Computed values

* VNbN2 in P3m1, with the lattice vectors of TaNbN2: DFT (PBE) nearest-neighbor distance averaged over all atoms 1.987 Å, avg. NN distance at the V site (4 neighbors) 1.988 Å
* GaIn5N6 in P3m1: HSE06 hybrid DFT calculated energy gap 0.89 eV
* γ-Zn3P2O8, -1% strain applied along the [010] axis: PET-OMAD-S (machine-learned potential) cell volume per atom 12.3 Å³/atom [expt.: unstrained Zn3P2O8 (C2/c): volume 12.80 Å³/atom (diffraction)]
* ordered WTiSe0.5S0.5Te3 in Pm: DFT (PBEsol) average DOS within approximately ±0.4 eV of the Fermi level 0.464 states/eV per atom
* Ti3C2 MXene in P63/mmc: LAK (remark: doubtful: it includes the strain energy of another functional's geometry) enthalpy of formation -0.77 eV per atom
* Fe2C in Pnnm, spins alternating (001) planes: DFT (PBE) net magnetic moment μ 0.00 Bohr magnetons per atom [expt.: Fe2C (χ, C2/c): saturation moment per atom 1.17 μB]
* ordered Ta0.375Nb0.625 in Pmmm: DFT (PBEsol) cell volume per atom 17.5 Å³/atom
* D022 TaGa3: WC average DOS within approximately ±0.2 eV of the Fermi level 0.204 states/eV per atom, Fermi-surface average of vF 4.387 10⁵ m/s
* Sn2ZnS2Se in P3m1: DFT (PBE) enthalpy of formation -0.42 eV per atom
* ScAl3O6 in R-3: r2SCAN meta-GGA cell volume per atom 9.8 Å³/atom
* Zn4Bi2S in P4/mmm: DFT (PBE) average DOS within approximately ±0.2 eV of the Fermi level 0.393 states/eV per atom
* ordered Sc0.75Al0.25N in P2/c: RPBE calculated energy gap 0.37 eV
* ordered In0.6Ga0.4P0.4As0.6 in R3m, (0001) in-plane biaxial strain of -0.5%: HSE06 hybrid DFT calculated lowest direct band-gap energy E_dir 0.687 eV
* V6FeGe in Pm-3: AM05 cell volume per atom 12.5 Å³/atom
* Rb4PtPd in R-3m: DFT (PBEsol) reciprocal of the direction-averaged inverse hole effective mass 1.710 mₑ, GH 5.97 GPa, E_Hill 15.53 GPa, C11 20.60 GPa, C12 8.56 GPa
* Zn3In2GeO8 in Cm: DFT (PBEsol) reciprocal of the direction-averaged inverse hole effective mass 3.089 mₑ